{"compound": "C4H12CuN2O4", "space_group": "P21/c", "system": "at 1 GPa", "method": "DFT (r2SCAN)", "net magnetization [Bohr magnetons per atom]": 0.04}
{"compound": "Hg2PbTe4Zn", "space_group": "P-4m2", "method": "HSE12", "computed E_gap [eV]": 0.96}
{"compound": "MnO8PbSb2", "space_group": "Cmmm", "method": "SevenNet-l3i5 (machine-learned potential)", "remark": "without LO-TO splitting", "maximum zone-center phonon frequency (no LO-TO splitting) [cm⁻¹]": 627}
{"compound": "IrSnTe4", "space_group": "C2/m", "method": "DFT (r2SCAN)", "average volume per atom [Å3/atom]": 28.6}
{"compound": "Al4CO4", "space_group": "Cmc21", "system": "+2.25% shear strain between [010] and [100]", "method": "DD-RSH-CAM", "computed lowest direct band-gap energy E_dir [eV]": 6.649, "median optical transition energy [eV]": 12.21}
{"compound": "Ga2IBr", "space_group": "C2/m", "method": "PET-MAD-S 1.6+D3(BJ) (machine-learned potential)", "average volume per atom [Å3/atom]": 34.0}
{"compound": "AuKSe2Te", "space_group": "C2/c", "method": "OFR2", "harmonic mean of the directional hole effective masses [mₑ]": 0.525}
{"compound": "HfO14Y4Zr3", "space_group": "R-3m", "system": "+3% biaxial strain in the (0001) plane", "method": "PBE0@PBE", "computed E_gap [eV]": 5.48}
{"compound": "CaF6Se", "space_group": "C2/m", "method": "hybrid DFT (HSE06)", "optical absorption threshold at 10 per micron [eV]": 6.067, "optical reflectance for 589 nm light [%]": 5.018, "optical constant n at 589 nm": 1.577, "extinction coefficient at 589 nm": 0.000, "optical constant n at 193 nm": 2.581, "extinction coefficient at 193 nm": 1.647}
{"compound": "LiYO2", "space_group": "P4/nmm", "system": "on the lattice of LiBiO2", "method": "TPSS", "computed lowest direct band-gap energy E_dir [eV]": 1.993}
{"compound": "Hg4Se2Te3Zn", "space_group": "I-4m2", "method": "DFT (r2SCAN)", "average volume per atom [Å3/atom]": 31.7}
{"compound": "BaAl2ZrO6", "space_group": "P4/mmm", "method": "SevenNet-0 (machine-learned potential)", "elastic tensor component C44 [GPa]": 97.94, "Poisson's ratio from the Hill-averaged bulk and shear moduli": 0.295, "aggregate compressional wave velocity VP [km s⁻¹]": 7.519, "transverse wave speed cT in a polycrystalline solid [km s⁻¹]": 4.057, "θD from the mean sound velocity [K]": 608.2}
{"compound": "Ni3Y", "space_group": "R-3m", "method": "DFT (PBEsol)", "E_f [eV per atom]": -0.41}
{"compound": "As3BiGa3In", "space_group": "R3m", "method": "MACE-MPA-0 (machine-learned potential)", "average volume per atom [Å3/atom]": 27.1}
{"compound": "O4SnSr2", "space_group": "P21/c", "method": "DFT (r2SCAN)", "remark": "doubtful", "harmonic mean of the directional hole effective masses [mₑ]": 3.316}
{"compound": "BiCaLaO6Zr", "space_group": "R3", "method": "BLYP", "E_f [eV per atom]": -2.91}
{"compound": "Pt3S4", "space_group": "C2/m", "method": "r2SCAN+rVV10", "E_f [eV per atom]": -0.28}
{"compound": "MoO3", "space_group": "Cmcm", "system": "+1.6% biaxial strain in the (100) plane", "method": "ωB97X", "computed lowest direct band-gap energy E_dir [eV]": 6.779, "experiment": "MoO3 (orthorhombic alpha-MoO3, Pnma): smallest direct gap 3.2 eV (nanostructure, diffuse reflectance spectroscopy)"}
{"compound": "ordered GaP0.6As0.4", "space_group": "C2", "method": "DFT (r2SCAN)", "harmonic mean of the directional hole effective masses [mₑ]": 0.189}
{"compound": "HfRh", "space_group": "P4/mmm", "system": "on the lattice of TiRh", "method": "hybrid DFT (HSE06)", "mean density of states in a window of roughly ±0.2 eV centred on EF [states/eV per atom]": 0.661, "Fermi velocity averaged over the Fermi surface [10⁵ m/s]": 6.368, "shear modulus (VRH average) [GPa]": 75.92, "E_Hill [GPa]": 212.7, "elastic tensor component C11 [GPa]": 452.2, "elastic tensor component C12 [GPa]": 270.9}
{"compound": "BaSi4O9", "space_group": "P-6c2", "method": "G0W0+BSE", "n_BSE(589 nm)": 1.689}
{"compound": "SSe7Sn3Zr", "space_group": "P3m1", "method": "DFT (LDA)", "average volume per atom [Å3/atom]": 24.1}
{"compound": "As2Ca2CsK", "space_group": "P4mm", "method": "DFT (PBEsol)", "remark": "without LO-TO splitting", "maximum zone-center phonon frequency (no LO-TO splitting) [cm⁻¹]": 221}
{"compound": "BBrO3Pb2", "space_group": "P321", "method": "MACE-MPA-0 (machine-learned potential)", "shear modulus (VRH average) [GPa]": 14.07, "E_Hill [GPa]": 36.65, "elastic tensor component C11 [GPa]": 68.14, "elastic tensor component C12 [GPa]": 38.89, "elastic tensor component C13 [GPa]": 12.93, "elastic tensor component C33 [GPa]": 37.34}